Calculated properties

crystal; symmetry; system; method; remark; result; expt.
GaTe; R3m; sheet, 2 layers; HSE06@PBE; -; calculated band gap 1.38 eV; GaTe (C2/m): band gap 1.67 eV (nanostructure, 4 layers, room-temperature photoluminescence peak)
KNaAlGaTe4; I222; -; DFT (PBEsol); -; bulk modulus 23 GPa; -
fcc platinum; -; neutral monovacancy (VPt), 27-atom cell; DFT-LDA; -; density of states within about 0.4 eV of the Fermi level 1.472 states/eV per atom; -
PbSO3; P21/m; (010) surface, 5.3 Å film; RPBE; -; ionization energy 5.91 eV; -
fcc indium(110); -; 6.8 Å film; BLYP; doubtful; density of states within about 0.2 eV of the Fermi level 0.710 states/eV per atom; -
ScGaO3(100); C2/m, No. 12; 12.5 Å film; DFT (PBE); doubtful: it includes the strain energy of another functional's geometry; surface energy 0.52 J/m2; -
TiCo6Si6; P6/mmm, No. 191; -; DFT (PBEsol); -; volume 11.4 Å³/atom; -
MgCd2Zn3O6; Cm, No. 8; neutral Cd vacancy (VCd) (site 1 of 2), 36-atom cell, from the pure elements; DFT (PBE); -; defect formation energy 4.56 eV; -